{"compound": "PoS2", "space_group": "P-1", "method": "r²SCAN+D3(BJ)", "lattice constant a [Å]": 3.908, "lattice constant b [Å]": 4.565, "lattice constant c [Å]": 5.024, "density [g/cm³]": 5.596, "mean distance to the nearest neighbour [Å]": 2.319, "mean distance from S to its nearest neighbour [Å]": 2.089}
{"compound": "VZrGe", "space_group": "I4/mmm, tetragonal", "method": "r²SCAN", "remark": "without LO-TO splitting", "top optical phonon [cm-1]": 287}
{"compound": "ordered Sr0.5Ca0.5Cl", "space_group": "R-3m, rhombohedral", "method": "HSE", "shear modulus (Hill average) [GPa]": 7.42, "Young's modulus (Hill average) [GPa]": 20.19, "elastic constant C11 [GPa]": 34.93, "elastic constant C12 [GPa]": 15.33, "elastic constant C13 [GPa]": 21.37, "elastic constant C33 [GPa]": 31.41}
{"compound": "Zn6TiO8", "space_group": "Fm-3m", "method": "LDA+U", "remark": "without LO-TO splitting", "top optical phonon [cm-1]": 632}
{"compound": "InSrF6", "space_group": "Fm-3m, cubic", "method": "HSE", "remark": "without LO-TO splitting", "top optical phonon [cm-1]": 520}
{"compound": "BiMgSbF12", "space_group": "P1, triclinic", "system": "biaxially strained by +3% in the (001) plane", "method": "HSE12", "calculated smallest direct gap [eV]": 5.614}
{"compound": "GaInS3", "space_group": "Cmc2_1, orthorhombic", "method": "r²SCAN+D3(BJ)", "lattice constant a [Å]": 3.762, "lattice constant b [Å]": 19.23, "lattice constant c [Å]": 6.154, "density [g/cm³]": 4.188, "mean distance to the nearest neighbour [Å]": 2.327, "shortest distance from Ga to its first shell of neighbours [Å]": 2.230, "observed": "a = 3.811, b = 19.06, c = 6.194 Å (on the paper's own axes)"}
{"compound": "orthorhombic SiS2", "space_group": "Ibam", "method": "r²SCAN+rVV10", "calculated band gap [eV]": 3.10}
{"compound": "ordered Hf0.25Zr0.75Au2", "space_group": "Immm, orthorhombic", "method": "r²SCAN", "energy of formation [eV/atom]": -0.63}
{"compound": "NbTiCN", "space_group": "Pmma, orthorhombic", "method": "GGA-PBEsol", "bulk modulus [GPa]": 304}
{"compound": "B4 ZnO", "system": "biaxially strained by +2.4% in the (10-10) plane", "method": "DD-r²SCANH", "calculated smallest direct gap [eV]": 3.141, "observed": "unstrained ZnO (P63mc): band gap = 3.2 eV (bulk)"}
{"compound": "GaIn2N3", "space_group": "P3m1, trigonal", "method": "PET-OMat-S (machine-learned potential)", "mean lattice thermal conductivity at 300 K [W/(m K)]": 54.44, "lattice thermal conductivity across the c axis at 300 K [W/(m K)]": 55.75, "lattice thermal conductivity along the c axis at 300 K [W/(m K)]": 51.81, "mean lattice thermal conductivity at 300 K with a single isotope of each element [W/(m K)]": 55.68}
{"compound": "Na2SiTeO6", "space_group": "R3, rhombohedral", "method": "r²SCAN", "remark": "without LO-TO splitting", "top optical phonon [cm-1]": 746}
{"compound": "Al2Y", "space_group": "P6/mmm, hexagonal", "method": "PET-OMat-S (machine-learned potential)", "volume [Å³/atom]": 21.0}
{"compound": "CuScSn", "space_group": "P63mc", "system": "on the lattice of CuTiSn", "method": "GGA-PBEsol", "lowest optical phonon at the zone centre (negative if imaginary) [cm⁻¹]": 112.0}
{"compound": "ordered In0.5Ga0.25Al0.25Sb0.75As0.25", "space_group": "P1, triclinic", "system": "+2% biaxial strain in (001), no Poisson relaxation", "method": "PBEsol0", "calculated smallest direct gap [eV]": 1.266, "energy relative to the unstrained cell [meV/atom]": 9.128, "mean in-plane stress, positive in tension [GPa]": 2.395}
{"compound": "rock-salt PbSe", "space_group": "Fm-3m", "system": "+5.4% shear strain between [001] and [110]", "method": "PET-OMat-S (machine-learned potential)", "remark": "without LO-TO splitting", "top optical phonon [cm-1]": 41, "observed": "unstrained PbSe (Fm-3m): zone-centre TO phonon = 44 cm⁻¹ (300 K)"}
{"compound": "AuCs2Cl", "space_group": "R-3m, rhombohedral", "method": "B1WC", "calculated smallest direct gap [eV]": 4.025}
{"compound": "PtRh2Pd", "space_group": "I-4m2, tetragonal", "method": "GGA-PBEsol", "density of states within about 0.2 eV of the Fermi level [states/eV per atom]": 1.659, "mean Fermi velocity [10⁵ m/s]": 3.277, "shear modulus (Hill average) [GPa]": 116.6, "Young's modulus (Hill average) [GPa]": 306.0, "elastic constant C11 [GPa]": 388.7, "elastic constant C12 [GPa]": 214.4}
{"compound": "Sc2SbSe", "space_group": "P-6m2, hexagonal", "method": "LDA", "elastic Debye temperature [K]": 355.2}
{"compound": "ZnPt2Au", "space_group": "I-4m2, tetragonal", "method": "HSE", "lowest optical phonon at the zone centre (negative if imaginary) [cm⁻¹]": 89.80}
{"compound": "ordered GaP0.25As0.5Sb0.25", "space_group": "P-4m2, tetragonal", "method": "r²SCAN+D3(BJ)", "energy of formation [eV/atom]": -0.36}
{"compound": "ordered WTiS3.5Se0.5", "space_group": "P3m1, trigonal", "system": "biaxially strained by +3% in the (0001) plane", "method": "GFN1-xTB (tight binding)", "remark": "doubtful: it relaxed to a cell whose proportions differ from the given one's by over 8%; without LO-TO splitting", "top optical phonon [cm-1]": 414}
{"compound": "GaIn3N2SbAs", "space_group": "Cm, monoclinic", "method": "LDA", "volume [Å³/atom]": 20.5}